Simulation summary

| Formula | Symmetry | System | Method | Theoretical width of the largest electronic gap close to E<sub>F</sub> [eV] | Theoretical HOMO-LUMO gap [eV] | observed |
|---|---|---|---|---|---|---|
| MgZn<sub>2</sub>O<sub>3</sub> | #164 | Vac<sub>O</sub><sup>0</sup> (site 3 of 4), 48-atom cell | DD-r²SCANH | 2.464 | 2.464 | MgZn2O3 (alloy, P63mc): band gap = 3.99 eV (film, optical transmission) |
| rubidium hexafluorozirconate (Rb<sub>2</sub>ZrF<sub>6</sub>) | #164 | - | HSE06 | 9.238 | 9.238 | - |